First-principles data

formula, symmetry, system, lab value, theory, result
HgMn₈Ta₃, Cm, -, -, PBE, lattice constant a 8.305 Å; lattice constant b 4.815 Å; lattice constant c 7.977 Å; β of the conventional cell 90.10 °
W3Mo5N8, C2/m, +1% uniaxial strain along [001], -, r2SCAN, lattice constant a 12.44 Å; lattice constant b 2.839 Å; lattice constant c 9.971 Å; density 11.78 g/cm³; mean distance to the nearest neighbour 2.154 Å; shortest distance from W to its first shell of neighbours 2.149 Å
GdLiGe₂O₆, C2/c, -, -, PBE+U, lattice constant a 10.39 Å; lattice constant b 9.807 Å; lattice constant c 5.761 Å; β of the conventional cell 110.7 °
LuNbO4, P-4m2, -, -, PBEsol, lattice constant a 3.526 Å; lattice constant c 5.235 Å; density 8.468 g/cm³; mean distance to the nearest neighbour 2.059 Å
W₂RbO₆, Fd-3m, -, -, LDA, lattice constant a 10.24 Å; density 6.797 g/cm³; mean distance to the nearest neighbour 2.060 Å
Cd₆Se₅Te, Cm, (010) plane strained biaxially by +1.5%, -, r2SCAN, lattice constant a 23.14 Å; lattice constant b 4.325 Å; lattice constant c 7.279 Å; density 5.458 g/cm³; mean distance to the nearest neighbour 2.684 Å; shortest distance from Cd to its first shell of neighbours 2.659 Å
CO₂ (carbon dioxide), C2, -, "CO2 (solid, Pa-3): density 1.56 g/cm³ (solid)", PBEsol, lattice constant a 6.060 Å; lattice constant b 9.992 Å; lattice constant c 4.008 Å; density 2.643 g/cm³; mean distance to the nearest neighbour 1.387 Å; β of the conventional cell 114.3 °
ZrHfN₂, P-6m2, -, -, LDA, lattice constant a 3.122 Å; lattice constant c 5.380 Å; density 10.89 g/cm³; mean distance to the nearest neighbour 2.243 Å
wurtzite CdO, P63mc, +2% biaxial strain in the (11-20) plane, unstrained CdO (Fm-3m): density 8.11 g/cm³ (crystalline), PBEsol, lattice constant a 3.668 Å; lattice constant c 5.799 Å; density 6.472 g/cm³; mean distance to the nearest neighbour 2.198 Å; shortest distance from Cd to its first shell of neighbours 2.198 Å; longest distance from Cd to its first shell of neighbours 2.218 Å
Al₃Ga₄As₇, R3m, -, -, PBEsol, lattice constant a 4.012 Å; lattice constant c 68.72 Å; density 4.599 g/cm³; mean distance to the nearest neighbour 2.454 Å
V₄CaSb₁₂, Im-3, -, -, PBE, lattice constant a 9.635 Å
CrO (chromium(II) oxide), P4₂/mmc, (001) plane strained biaxially by -0.8%, -, r2SCAN, lattice constant a 2.914 Å; lattice constant c 5.407 Å; density 4.918 g/cm³; mean distance to the nearest neighbour 1.988 Å; shortest distance from Cr to its first shell of neighbours 1.988 Å; longest distance from Cr to its first shell of neighbours 1.988 Å
Pd₂SeS₃, Pc, (001) plane strained biaxially by -0.8%, -, rev-vdW-DF2, lattice constant a 7.316 Å; lattice constant b 5.549 Å; lattice constant c 5.699 Å; density 5.570 g/cm³; mean distance to the nearest neighbour 2.237 Å; shortest distance from S to its first shell of neighbours 2.096 Å
Ga₂Al₇P₃As₆, Cm, -4.5% strain applied along the [100] axis, -, PBEsol, lattice constant a 6.555 Å; lattice constant b 12.10 Å; lattice constant c 9.776 Å; density 3.732 g/cm³; mean distance to the nearest neighbour 2.384 Å; shortest distance from As to its first shell of neighbours 2.405 Å
PtPd₂Li₂SN₈, C2/m, -, -, PBE, lattice constant a 10.10 Å; lattice constant b 6.136 Å; lattice constant c 5.871 Å; density 6.136 g/cm³; mean distance to the nearest neighbour 1.898 Å; β of the conventional cell 122.7 °
TiHf₂ZrS₈, C222, -, -, PBE, lattice constant a 7.078 Å; lattice constant b 11.11 Å; lattice constant c 7.084 Å; density 4.486 g/cm³; mean distance to the nearest neighbour 2.477 Å; shortest distance from Hf to its first shell of neighbours 2.519 Å
Bi₂O₂Se (bismuth oxyselenide), I4/mmm, -0.8% strain applied along the [001] axis, "unstrained Bi2O2Se (tetragonal layered, I4/mmm): a = 3.88, c = 12.16 Å", PBEsol, lattice constant a 3.880 Å; lattice constant c 12.05 Å; density 9.680 g/cm³; mean distance to the nearest neighbour 2.502 Å; shortest distance from Bi to its first shell of neighbours 2.314 Å; longest distance from Bi to its first shell of neighbours 2.314 Å
AlGaAsSb, P3m1, (0001) plane strained biaxially by -1%, -, PBEsol, lattice constant a 4.119 Å; lattice constant c 6.897 Å; density 4.808 g/cm³; mean distance to the nearest neighbour 2.506 Å; shortest distance from Al to its first shell of neighbours 2.495 Å; longest distance from Al to its first shell of neighbours 2.667 Å
GaIn₃P₄, P3m1, +1% strain applied along the [1-100] axis, -, r2SCAN, lattice constant a 4.113 Å; lattice constant c 26.91 Å; density 4.563 g/cm³; mean distance to the nearest neighbour 2.488 Å; shortest distance from P to its first shell of neighbours 2.371 Å; longest distance from P to its first shell of neighbours 2.567 Å
LaB₂, P6/mmm, (11-20) plane strained biaxially by +1.5%, -, PBEsol, lattice constant a 3.317 Å; lattice constant c 4.324 Å; density 6.576 g/cm³; mean distance to the nearest neighbour 2.197 Å; shortest distance from B to its first shell of neighbours 1.856 Å; longest distance from B to its first shell of neighbours 1.988 Å
Cd2HgS2Se, P3m1, at 1.5 GPa, -, PBE, lattice constant a 4.236 Å; lattice constant c 20.74 Å; density 5.859 g/cm³; mean distance to the nearest neighbour 2.582 Å; shortest distance from Se to its first shell of neighbours 2.631 Å; longest distance from Se to its first shell of neighbours 2.665 Å
Bi₂AsSb₃Se₄Te₅, -, "nanosheet, uniaxial strain ε_xx = +1.2%, x ∥ shortest lattice vector", -, LDA, lattice constant a 4.139 Å; lattice constant b 21.27 Å; mean distance to the nearest neighbour 2.872 Å; height between the outermost atoms 7.054 Å; shortest distance from Se to its first shell of neighbours 2.756 Å; longest distance from Se to its first shell of neighbours 3.059 Å
NbSiC2, P3m1, -, -, PBEsol, lattice constant a 3.188 Å; lattice constant c 16.50 Å; density 4.975 g/cm³; mean distance to the nearest neighbour 1.957 Å; shortest distance from Nb to its first shell of neighbours 2.040 Å; longest distance from Nb to its first shell of neighbours 2.159 Å
TiZr₂HfO₈, C222, (001) plane strained biaxially by +2.4%, -, PBEsol, lattice constant a 5.690 Å; lattice constant b 10.64 Å; lattice constant c 5.398 Å; density 5.457 g/cm³; mean distance to the nearest neighbour 2.012 Å; shortest distance from O to its first shell of neighbours 1.962 Å
AgBiS2, R-3m, started as R-3m, "a = 4.07, c = 19.06 Å (β, matildite); AgBiS2 (matildite, P-3m1): density 6.9 g/cm³ (specific gravity of mineral)", PBEsol, lattice constant a 3.989 Å; lattice constant c 18.48 Å; density 7.450 g/cm³; mean distance to the nearest neighbour 2.744 Å; shortest distance from Bi to another atom 2.827 Å
AlIn₄P₂Sb₃, Imm2, (001) plane strained biaxially by -0.5%, -, r2SCAN, lattice constant a 4.358 Å; lattice constant b 4.388 Å; lattice constant c 31.15 Å; density 5.093 g/cm³; mean distance to the nearest neighbour 2.656 Å; shortest distance from Al to its first shell of neighbours 2.480 Å
2H delafossite cuprous aluminate, -, (0001) plane strained biaxially by +2.4%, "unstrained CuAlO2 (delafossite, 2H, P63/mmc): a = 2.863, c = 11.314 Å; unstrained CuAlO2 (delafossite, R-3m): density 5.06 g/cm³", PBEsol, lattice constant a 2.919 Å; lattice constant c 11.20 Å; density 4.925 g/cm³; mean distance to the nearest neighbour 1.873 Å; shortest distance from Cu to its first shell of neighbours 1.853 Å; longest distance from Cu to its first shell of neighbours 1.853 Å
α-quartz silica, -, (0001) plane strained biaxially by +1.2%, "unstrained SiO2 (α quartz, P3121): a = 4.9, c = 5.39 Å (298 K); unstrained SiO2 (β-quartz (low-temperature form, trigonal), P3121): density 2.65 g/cm³ (293 K)", PBE, lattice constant a 5.090 Å; lattice constant c 5.504 Å; density 2.424 g/cm³; mean distance to the nearest neighbour 1.626 Å; shortest distance from Si to its first shell of neighbours 1.626 Å; longest distance from Si to its first shell of neighbours 1.628 Å
SiSn, Cm, +2% biaxial strain in the (001) plane, -, PBEsol, lattice constant a 14.28 Å; lattice constant b 4.299 Å; lattice constant c 7.262 Å; density 4.458 g/cm³; mean distance to the nearest neighbour 2.529 Å; shortest distance from Sn to its first shell of neighbours 2.597 Å
Bi3SbSe6, -, sheet, -, PBEsol, lattice constant a 4.084 Å; lattice constant b 7.079 Å; mean distance to the nearest neighbour 2.846 Å; height between the outermost atoms 6.965 Å; shortest distance from Se to its first shell of neighbours 2.733 Å; longest distance from Se to its first shell of neighbours 3.076 Å
AlInGa2Zn2O8, Pm, -1% uniaxial strain along [100], -, PBEsol, lattice constant a 5.546 Å; lattice constant b 3.225 Å; lattice constant c 8.742 Å; density 5.856 g/cm³; mean distance to the nearest neighbour 1.936 Å; shortest distance from O to its first shell of neighbours 1.847 Å
HfTiO4, P21, -2.25% biaxial strain in the (001) plane, unstrained HfTiO4 (Pbcn): density 7.21 g/cm³, PBEsol, lattice constant a 4.822 Å; lattice constant b 4.912 Å; lattice constant c 5.195 Å; density 7.926 g/cm³; mean distance to the nearest neighbour 1.960 Å; shortest distance from Hf to its first shell of neighbours 1.994 Å